{"compound": "Fe1 I1 P1", "space_group": "Pmn2₁, orthorhombic", "method": "revPBE", "Hill shear modulus [GPa]": 57.34, "polycrystalline Young's modulus (Hill) [GPa]": 140.8, "ν (Hill average)": 0.228, "polycrystalline longitudinal elastic wave velocity vl [km/s]": 5.131, "isotropic aggregate VS [km/s]": 3.047}
{"compound": "wurtzite ZnS", "space_group": "P63mc", "system": "-3.6% uniaxial strain along [11-20]", "measured": "unstrained ZnS (P63mc): hole mass 1.4 m_e (along c, top)", "method": "PBEsol+D3(BJ)", "direction-averaged hole mass mh (harmonic mean) [mₑ]": 0.453, "total energy per atom referenced to zero strain [meV per atom]": 7.134, "σ (uniaxial, tension positive) [GPa]": -3.395}
{"compound": "B1 In1 N2", "space_group": "P3m1, trigonal", "method": "hybrid DFT (HSE06)", "calculated smallest direct gap [eV]": 1.925}
{"compound": "Al2 B2 Ga1 N5", "space_group": "R3m, rhombohedral", "system": "-3.6% uniaxial strain along [0001]", "method": "SevenNet-l3i5 (machine-learned potential)", "atomic volume [Å^3/atom]": 9}
{"compound": "Ge3 Sn1", "space_group": "R3m, rhombohedral", "system": "-0.5% uniaxial strain along [11-20]", "method": "GFN1-xTB (tight binding)", "atomic volume [Å^3/atom]": 26}
{"compound": "Au1 F5 K2", "space_group": "Cmcm, orthorhombic", "method": "DFT (LDA)", "remark": "doubtful", "electron effective mass [mₑ]": 6.51}
{"compound": "rutile-type VF₂", "system": "+1% biaxial strain in the (001) plane", "measured": "unstrained VF2 (P42/mnm): volume 12.44 Å³/atom (diffraction)", "method": "PW91", "atomic volume [Å^3/atom]": 13}
{"compound": "Bi2 S6 Ti1", "space_group": "Fdd2, orthorhombic", "system": "+1.5% biaxial strain in the (001) plane", "method": "DFT-PBE", "total energy per atom referenced to zero strain [meV per atom]": 0.671, "half-trace of the in-plane stress tensor (compression negative) [GPa]": 0.196}
{"compound": "Fe2 Mn1 Ni1", "space_group": "C2/m, monoclinic", "method": "DFT-PBEsol", "remark": "doubtful", "magnetic moment per atom [μB/atom]": 0.5}
{"compound": "Mg1 O3 Si1", "space_group": "C2/m, monoclinic", "measured": "Mg1 O3 Si1 (perovskite, Pnma): bulk modulus 261 GPa (298 K, isothermal)", "method": "rigid-ion Morse (force field)", "bulk modulus K [GPa]": 145}
{"compound": "Li1 Mg2", "space_group": "P-3m1, trigonal", "method": "PET-OMat-S (machine-learned potential)", "atomic volume [Å^3/atom]": 22}
{"compound": "Co1 Nb2 O9 Sr3", "space_group": "C2, monoclinic", "method": "DFT (r2SCAN)", "magnetic moment per atom [μB/atom]": 0.2}
{"compound": "In2Ga3AlP6", "space_group": "Cm", "system": "+1.6% biaxial strain in the (100) plane", "method": "DFT-PBEsol", "electron effective mass [mₑ]": 0.13}
{"compound": "Al3 As2 B1 Sb2", "space_group": "Amm2, orthorhombic", "method": "r2SCAN+D3(BJ)", "isotropic aggregate VS [km/s]": 3.204, "θD^el [K]": 371.6}
{"compound": "Ge1 Hf1 In2 O7", "space_group": "Cm, monoclinic", "system": "+3% biaxial strain in the (001) plane, other dimensions held", "method": "DFT-PBEsol", "remark": "doubtful", "direction-averaged hole mass mh (harmonic mean) [mₑ]": 2.463, "total energy per atom referenced to zero strain [meV per atom]": 22.15}
{"compound": "Cd1 O8 W2 Zn1", "space_group": "P2, monoclinic", "method": "DFT (r2SCAN)", "electron effective mass [mₑ]": 1.96}
{"compound": "C1 N1 Zr2", "space_group": "R-3m, rhombohedral", "method": "DFT-PBEsol", "density [g/cc]": 7.037, "nearest-neighbor distance averaged over all atoms [Å]": 2.305, "lattice parameter a [Å]": 3.264, "c lattice constant [Å]": 15.99, "shortest Zr nearest-neighbor distance [Å]": 2.303}
{"compound": "Cd1 Se1 Te1 Zn1", "space_group": "R3m, rhombohedral", "system": "-0.8% biaxial strain in the (0001) plane", "method": "HSE06@PBE", "calculated energy gap [eV]": 1.4}
{"compound": "Cl2 Cr1 P2 W1", "space_group": "P-6m2, hexagonal", "method": "PET-OMat-S (machine-learned potential)", "remark": "doubtful: it includes the strain energy of another functional's geometry", "formation energy per atom [eV per atom]": 0.0}
{"compound": "Ga1 In1 N2", "space_group": "P3m1, trigonal", "method": "PET-MAD-S 1.6 (machine-learned potential)", "formation energy per atom [eV per atom]": -0.3}
{"compound": "GeSiO4", "space_group": "F-43m", "system": "on the lattice of SnSiO4", "method": "HSE06@PBE", "calculated energy gap [eV]": 3.6}
{"compound": "As1 O4 Ta1", "space_group": "Cmmm, orthorhombic", "method": "DFT-PBE", "density [g/cc]": 7.114, "nearest-neighbor distance averaged over all atoms [Å]": 2.021, "lattice parameter a [Å]": 6.801, "unit-cell edge length b [Å]": 7.006, "c lattice constant [Å]": 3.134, "average As-site bond length (6 nearest neighbors) [Å]": 2.145}
{"compound": "Co1 Fe3 Ni8", "space_group": "Pmmm, orthorhombic", "method": "PET-OMat-S (machine-learned potential)", "atomic volume [Å^3/atom]": 11}
{"compound": "Cl1 Cs1 I2 Sn1", "space_group": "Pmmm, orthorhombic", "system": "-1.5% uniaxial strain along [010]", "method": "LAK", "calculated smallest direct gap [eV]": 2.122}
{"compound": "KAg2PS4", "space_group": "I-42m", "system": "at 4 GPa", "method": "DFT-PBEsol", "remark": "doubtful", "average ε∞": 6.720, "direction-averaged n(0)": 2.592}
{"compound": "Mg2 O6 Sn1 Zr1", "space_group": "P4/mmm, tetragonal", "method": "MACE-MPA-0 (machine-learned potential)", "stiffness matrix element C44 [GPa]": 41.29}
{"compound": "Al2 In1 P3", "space_group": "P3m1, trigonal", "method": "GLLB-SC", "direction-averaged hole mass mh (harmonic mean) [mₑ]": 0.349}
{"compound": "H2 O6 Sb2 Ti1", "space_group": "P-3m1, trigonal", "method": "MS2", "calculated smallest direct gap [eV]": 2.764}
{"compound": "rock-salt NbC", "space_group": "Fm-3m", "system": "+2.4% biaxial strain in the (001) plane", "method": "PET-MAD-S 1.6 (machine-learned potential)", "total energy per atom referenced to zero strain [meV per atom]": 21.70, "half-trace of the in-plane stress tensor (compression negative) [GPa]": 13.06}
{"compound": "Ge1 O4 Sn1", "space_group": "Cmmm, orthorhombic", "method": "SevenNet-0+D3(BJ) (machine-learned potential)", "frequency of the lowest Γ-point optical mode (negative values denote imaginary frequencies) [1/cm]": 119.9}
{"compound": "Hf1 O9 Pb3 Ti2", "space_group": "Cmm2, orthorhombic", "method": "DFT-PBEsol", "density [g/cc]": 8.832, "nearest-neighbor distance averaged over all atoms [Å]": 2.024, "lattice parameter a [Å]": 5.585, "unit-cell edge length b [Å]": 16.75, "c lattice constant [Å]": 4.179, "average Hf-site bond length (6 nearest neighbors) [Å]": 2.073}
{"compound": "As3 In4 P1", "space_group": "P-43m, cubic", "method": "GFN1-xTB (tight binding)", "bulk modulus K [GPa]": 56}